First-principles data

NiTaO4 in I41md, (100) surface, 9.8 Å film | r2SCAN (remark: doubtful: two programs disagree under PBEsol) | highest spin moment of any atom 1.587 μB
ordered In0.375Al0.625P in R3m, #160, Vac_P⁰ defect (site 3 of 8), 48-atom host supercell | r2SCAN | highest spin moment of any atom 0.091 μB
InSnCrF6 in P3, sheet, 2 layers | HSEsol | highest spin moment of any atom 2.875 μB
Rb2CuF5 in P4/mmm, #123 | PBEsol | highest spin moment of any atom 0.929 μB
Rb2LiTiCl6 in P-3m1, #164 | PBEsol | highest spin moment of any atom 0.823 μB
YVO3 (0 0 1) in Pnma, #62, t_film = 10.4 Å | HSE12s | highest spin moment of any atom 1.659 μB
Ca4IrO6 in R-3c, #167 | r²SCAN+rVV10 | highest spin moment of any atom 0.508 μB; vs measured: ordered moment 0.42 μB (for Ir, 4 K, neutron powder diffraction)
CaCrF5 in C2/c, #15 | LDA | highest spin moment of any atom 2.943 μB
Ba2LaRuO6 in P-1, #2, Lu_Ba defect, 1 in every 6 substituted | HISS (remark: not the ground state; doubtful: differences from other cells or methods may come from unequal k-meshes, smearings or other settings) | highest spin moment of any atom 1.993 μB
Mg2Zn5Te7 in Imm2, #44, Vac_Mg⁰ defect, 28-atom host supercell | r2SCAN | highest spin moment of any atom 0.028 μB
CsVP2S7 in C2, #5 | r2SCAN | highest spin moment of any atom 1.856 μB
SrRuFeO6 in P312, (11-20) surface, 5.0 Å film | PBEsol | highest spin moment of any atom 2.612 μB
MgVO3 in Cmcm, #63 | LDA | highest spin moment of any atom 0.968 μB
ilmenite NiTiO3 in R-3, (11-20) surface, 5.0 Å film | HISS (remark: not the ground state) | highest spin moment of any atom 1.758 μB
TaVRuAl in F-43m | OFR2 (remark: doubtful: the moment doesn't fit the electron count, so bands are partly filled on this k-mesh) | highest spin moment of any atom 2.203 μB
Mo2VSe2Te4 in P3m1, #156 | rVV10 | highest spin moment of any atom 1.096 μB
KGdS2 in R-3m, (11-20) surface, 6.1 Å film | PBEsol | highest spin moment of any atom 6.772 μB
HfCrFeAl (1 1 0) in F-43m, #216, t_film = 8.6 Å | PBEsol | highest spin moment of any atom 2.783 μB
Cs2AgVS4 in Fddd, Ti substituting for V, 1 in 4 | PBEsol | highest spin moment of any atom 0.080 μB
Tl2MnBr2Cl4 in I4/mmm, #139 | HSE06 | highest spin moment of any atom 3.279 μB
FePd2O6 in P-31m, sheet, 1 layer | HSE12 | highest spin moment of any atom 2.382 μB
MnAlSi (1 1 0) in I4mm, #107, t_film = 6.4 Å | vdW-DF-C09 | highest spin moment of any atom 1.973 μB
CsRbHgTe in F-43m, #216, Te_Hg⁰ defect, 32-atom host supercell | r2SCAN (remark: doubtful) | highest spin moment of any atom 0.794 μB
antiperovskite InCo3N | HSE06 | highest spin moment of any atom 1.094 μB
NaCrF6 in Fm-3m, (001) surface, 4.1 Å film | LDA | highest spin moment of any atom 0.924 μB
SrHOBr in P63mc, Cl substituting for O, 1 in 8 | r2SCAN (remark: doubtful: differences from other cells or methods may come from unequal k-meshes, smearings or other settings) | highest spin moment of any atom 0.717 μB
Mn2SnF6 in P-31m, #162 | r²SCAN+rVV10 | highest spin moment of any atom 4.419 μB
γ-Ni2SiO4 | BEEF-vdW | highest spin moment of any atom 1.578 μB; vs measured: Ni2SiO4 (Pnma): ordered moment 2.08 μB (for Ni, the larger of two sites' moments, at 2 K, by neutron diffraction, on a powder)
perovskite GdScO3 | optB88-vdW+U | highest spin moment of any atom 6.840 μB
Ba2CrO3F (1 0 0) in P4/nmm, #129, t_film = 7.9 Å | r²SCAN+rVV10 | highest spin moment of any atom 2.459 μB
TbPtSb in F-43m, #216 | HSE06 | highest spin moment of any atom 6.032 μB
βII-Li2MnSiO4 | HLE16 | highest spin moment of any atom 4.637 μB